Calculated properties

According to PBEsol, tetragonal MgHg₄STe₄ (I4̄m2, No. 119) (-1.5% biaxial strain parallel to (001)) (remark: doubtful: the gap is so narrow that the bands may be crossed or inverted) has a calculated E_g^dir of 0.145 eV. According to WC, trigonal Cs₃Nb₂BiO₉ (P3̄m1, No. 164) has a calculated E_g^dir of 0.626 eV. According to HSE06, trigonal NaScSSe (P3m1, No. 156) has a calculated E_g^dir of 3.362 eV. According to revPBE0+SOC, orthorhombic Cd₅S₃SeTe (Imm2, No. 44) has a calculated E_g^dir of 1.842 eV. According to HISS, rhombohedral manganese(II) metasilicate (R3̄, No. 148) (+0.8% biaxial strain parallel to (0001)) has a calculated E_g^dir of 6.710 eV, a largest single-site spin moment (m_max) of 4.360 Bohr magnetons, a strain energy per atom of 1.970 meV atom⁻¹ and a mean in-plane stress σ_∥ (positive = tensile) of 4.181 GPa. According to SCAN, tetragonal Rb₂AsOF₅ (I4mm, No. 107) has a calculated E_g^dir of 4.068 eV. At the HISS level, monoclinic NaLa₂TaO₆ (P2₁/c, No. 14) (uniaxial strain ε = +2% along [100]) shows a calculated E_g^dir of 6.653 eV. At the r²SCAN level, orthorhombic Ag₂HgGeSe₂Te₂ (Fmm2, No. 42) (+3% axial strain along [100] at fixed cross-section) (remark: doubtful: the gap is so narrow that the bands may be crossed or inverted) shows a calculated E_g^dir of 0.032 eV. According to r²SCAN, Ba2HfZrO6 (P4/mmm) has a calculated E_g^dir of 3.951 eV. According to DD-PBE0, trigonal KNaZn₂Sb₂ (P3̄m1, No. 164) has a calculated E_g^dir of 1.010 eV. In experiments on unstrained Nb2O5 (orthorhombic, Pbam), the band gap is 3.5 eV. At the TM level, R-Nb2O5 (C2/m) (+2% uniaxial strain along [010]) shows a calculated E_g^dir of 3.030 eV. According to HSE06+D3(BJ), monoclinic BaO₄ (P2/m, No. 10) (remark: doubtful) has a calculated E_g^dir of 1.584 eV. According to r²SCAN, triclinic BaAu₂SiTe₃Se (P1, No. 1) has a calculated E_g^dir of 0.814 eV. At the PBEsol+D3 level, orthorhombic elemental fluorine (Fmmm, No. 69) (at 2 GPa) shows a calculated E_g^dir of 2.093 eV. Experiment gives unstrained BeO (wurtzite, P63mc) a band gap of 10.6 eV. According to HSE06, bromellite (beryllium monoxide) (uniaxial strain ε = -1.5% along [0001]) has a calculated E_g^dir of 9.582 eV. Experiment gives unstrained MgGeO3 (Pbca) an optical gap of 5.68 eV (polycrystal, 295 K, diffuse reflectance). At the evGW@r²SCAN level, rhombohedral magnesium metagermanate (R32, No. 155) (same cell size and shape as MgSiO₃) shows a calculated E_g^dir of 7.871 eV. According to M06, orthorhombic Sc₂S₂Se (Immm, No. 71) (uniaxial strain ε = +2% along [001]) has a calculated E_g^dir of 3.282 eV. According to N12-SX, trigonal ZnCd₂S₃ (P3̄m1, No. 164) has a calculated E_g^dir of 1.580 eV. According to HSE06, SnSiO4 (Cmmm) has a calculated E_g^dir of 4.107 eV. According to LAK, orthorhombic CaAl₂Te₄ (Cccm, No. 66) has a calculated E_g^dir of 2.031 eV. At the LDA level, rhombohedral KNaBa₂Br₆ (R3, No. 146) shows a calculated E_g^dir of 4.152 eV. According to HSE06, ScAgTe2 (R3m) has a calculated E_g^dir of 1.804 eV. According to r²SCAN, BaZnO2 (P3121) (-3.6% uniaxial strain along [0001], other dimensions held) has a calculated E_g^dir of 3.088 eV. Experimentally, unstrained HfSe2 (1T, P-3m1) has a smallest direct gap of 2.02 eV (reflectivity). At the HSE06+D3(BJ) level, 1T-hafnium(IV) selenide (uniaxial strain ε = -1% along [0001]) shows a calculated E_g^dir of 2.205 eV. At the PBEsol level, MgScInS4 (Imma) shows a calculated E_g^dir of 0.596 eV. At the GW (G0W0 from r²SCAN) level, Pb5SSe4 (R3m) shows a calculated E_g^dir of 1.938 eV. According to r²SCAN+D3(BJ), trigonal Tl₂Ga₂S₃Te (P3m1, No. 156) has a calculated E_g^dir of 0.431 eV. At the LDA level, tetragonal Zn₂SSe (P4̄m2, No. 115) (at 3 GPa) shows a calculated E_g^dir of 1.742 eV. At the HSE06 level, CaAlAsO (P63mc) shows a calculated E_g^dir of 3.301 eV. According to HSE06, cubic NbIrSi (F4̄3m, No. 216) has a calculated E_g^dir of 1.770 eV. At the r²SCANh level, trigonal K₂PbSe₂ (P3̄m1, No. 164) shows a calculated E_g^dir of 2.528 eV. At the HISS level, rhombohedral AuAgBr₆ (R3̄, No. 148) shows a calculated E_g^dir of 1.507 eV and a directionally averaged hole effective mass (harmonic mean) of 1.526 m0.